First-principles data

With DFT (r2SCAN), we obtain for NbCsS2 (P-6m2) an atomic volume of 23 Å³ per atom.

With DFT (PBEsol), we obtain for In2SeCl4 (I4/mmm) an atomic volume of 29 Å³ per atom.

With r²SCAN-L, we obtain for Hf3C2P (P-3m1) an atomic volume of 14 Å³ per atom.

Calculations on ordered Zr0.5Ti0.5 (P-6m2) ((3,3) superlattice) with optPBE-vdW yield an atomic volume of 20 Å³ per atom.

With DFT (r2SCAN), we obtain for Cd3S2Se (Immm) an atomic volume of 21 Å³ per atom.

Calculations on Ni4AgNb (F-43m) with hybrid DFT (HSE06) yield an atomic volume of 12 Å³ per atom.

Calculations on In5N2PSbAs (Cm) with SG4 yield an atomic volume of 22 Å³ per atom.

With BEEF-vdW, we obtain for TaNb3V4Al4 (Pmm2) an atomic volume of 16 Å³ per atom.

Calculations on HfZr2RuN4 (P-6m2) with PET-MAD-S 1.6 (machine-learned potential) yield an atomic volume of 11 Å³ per atom.

Calculations on Al2In3P4Sb (Imm2) (-0.8% strain applied along the [100] axis) with SevenNet-0 (machine-learned potential) yield an atomic volume of 26 Å³ per atom.

As measured, YVO4 (I41/amd) has a volume of 13.28 Å³/atom (diffraction). With DFT (r2SCAN), we obtain for YVO4 (I41/amd) an atomic volume of 13 Å³ per atom.

Calculations on Sn2Zn2S3Se (Cm) with N12 yield an atomic volume of 24 Å³ per atom.

Calculations on Al2Ga2In3Sb7 (I-4m2) with DFT (r2SCAN) yield an atomic volume of 32 Å³ per atom.

With r²SCAN+D3(BJ), we obtain for ordered Mg0.25Zn0.75S (R3m) an atomic volume of 20 Å³ per atom.

With DFT-LDA, we obtain for ordered W0.75Mo0.25Se2 (P-6m2) an atomic volume of 20 Å³ per atom.

Calculations on SrLaPt2Ge6 (Amm2) with PET-OMat-S (machine-learned potential) yield an atomic volume of 21 Å³ per atom.